Computed values

Q: What does CHGNet 0.3.0+D3(BJ) (machine-learned potential) give for the (112̄0) face of CuInS₂ (P6₃/mmc) (3.9 Å film)?
A: The γ_surf is 0.31 J m⁻².

Q: What does DFT (r2SCAN) give for a sheet of 3R-MoSSe (R3m) (1 layer) (remark: doubtful)?
A: The EA is 4.46 eV.

Q: What does PBEsol+D3 give for a neutral O monovacancy (2-fold site) in AlInO₃ (R32) (40-atom cell, from the pure elements) (remark: doubtful: it includes the strain energy of another functional's geometry)?
A: The E_form is 5.42 eV.

Q: What does RPBE give for an ultrathin sheet of SSbScSeTe (remark: doubtful: it includes the strain energy of another functional's geometry)?
A: The enthalpy of formation is -0.83 eV atom⁻¹.

Q: What does DFT (PBEsol) give for Ga₄N₆ScY (Cm)?
A: The incompressibility is 165 GPa.

Task: estimate the hybrid DFT (HSE06) result for an ultrathin sheet of ClInO (Pmmn) (2 layers).
Answer: IP 8.72 eV

Task: estimate the DFT (PBE) result for neutral H at an interstitial site in AlCu₂InO₄ (C2/m) (under -0.5% of biaxial strain in the (001) plane (on the ordered crystal's own axes), 32-atom cell).
Answer: total magnetic moment per cell 1 μB and largest atomic spin magnetic moment 0.217 μB

Task: estimate the PBE+D4 result for substitutional Te on the P site (site 1 of 2) in In₃P₂Sb (P3m1) (1 in 8) (remark: doubtful: it includes the strain energy of another functional's geometry).
Answer: energy of substitution 0.23 eV

Q: What does PET-MAD-S 1.6 (machine-learned potential) give for the (001) face of LuN (Fm3̄m) (14.3 Å film)?
A: The γ_surf is 1.53 J m⁻².

Q: What does DFT (PBE) give for WC-type NNb (P6̄m2) (under -0.5% of biaxial strain in the (0001) plane)?
A: The lattice parameter a is 2.945 angstrom and the lattice parameter c is 2.888 angstrom.
As measured, unstrained NNb (WC type, P-6m2) has a = 2.95, c = 2.772 Å (N-deficient, NbN0.80-NbN0.90).

Task: estimate the HSE06@PBE result for the (100) face of Cd₂PbS₃ (Imm2) (4.2 Å film).
Answer: theoretical Eg (direct) 3.400 eV

Task: estimate the EAM (force field) result for the (110) surface of Co2PdNi (Pmmm) (6.2 Å film).
Answer: γ_surf 1.71 J m⁻²

Task: estimate the DFT (PBE) result for AsFe₆P₂ (P6̄).
Answer: cell volume per atom 11.6 Å³/atom

Task: estimate the DFT (PBEsol) result for SrSn2As2 (R-3m) (under +1.6% of biaxial strain in the (0001) plane).
Answer: theoretical HOMO-LUMO energy gap ΔEHL 0.000 eV

Task: estimate the mBJ result for AlIn₃P₂Sb₂ (Cm).
Answer: conduction-band effective mass 0.08 m0

Task: estimate the DFT (r2SCAN) result for an ultrathin sheet of CrGeTe₃.
Answer: IP 5.20 eV

Q: What does DFT (PBE) give for the (010) face of As₂BaGa₂ (P2₁/c) (20.2 Å film)?
A: The mean nearest-neighbour distance is 2.660 angstrom, the film thickness (nucleus to nucleus) is 18.77 angstrom and the shortest interatomic distance d_min is 2.321 angstrom.

Task: estimate the PET-OMat-S (machine-learned potential) result for a neutral Al monovacancy (site 1 of 6) in Al₁₂NbTa₂Ti (Pmmm) (32-atom cell, from the pure elements).
Answer: E_form 2.09 eV

Q: What does DFT (PBEsol) give for the (110) face of Ni (Fm3̄m) (11.0 Å film)?
A: The D(E) averaged from about 0.2 eV below to about 0.2 eV above EF is 1.811 states/eV per atom, the degree of spin polarisation around EF is -79.55 % and the largest atomic spin magnetic moment is 0.737 μB.

Task: estimate the PBE+D3 result for the (010) face of GeN₄Si₂ (P2₁/m) (4.4 Å film).
Answer: theoretical Eg (direct) 0.746 eV

Task: estimate the DFT (PBE) result for BaHf₂O₆Sr (Cmmm).
Answer: isotropic shear modulus μ (Hill approximation) 94.83 GPa, E_Hill 234.9 GPa, maximum zone-centre vibrational frequency of the computational cell 762.9 cm⁻¹, VRH Poisson's ratio 0.238, longitudinal sound velocity vl (polycrystalline) 5.967 km/s and S-wave velocity of the polycrystalline material 3.497 km/s

Q: What does revPBE give for substitutional Ge on the B site in As₃BIn₂ (P3m1) (under +3% of biaxial strain in the (0001) plane (on the ordered crystal's own axes), 1 in 4) (remark: doubtful: it includes the strain energy of another functional's geometry)?
A: The energy of substitution is -2.08 eV.

Task: estimate the PBEsol+D3 result for Bi₂S₂Sb₂Se₃Te (Cm) (remark: doubtful: it includes the strain energy of another functional's geometry).
Answer: enthalpy of mixing ΔH_mix from the Cm end members Bi₂Sb₂Se₃Te₃ and Bi₂Sb₂Se₃S₃ 39.08 meV atom⁻¹

Q: What does DFT (LDA) give for PtSn₄ (Ccce)?
A: The lattice parameter a is 6.377 angstrom, the b-axis lattice constant is 11.29 angstrom, the lattice parameter c is 6.371 angstrom, the mass per unit volume is 9.703 g/cm^3, the mean nearest-neighbour distance is 2.772 angstrom and the shortest interatomic distance d_min is 2.772 angstrom.
In experiments on it, a = 6.404, b = 11.309, c = 6.365 Å (single crystal, 100 K, single-crystal X-ray diffraction, on the paper's own axes).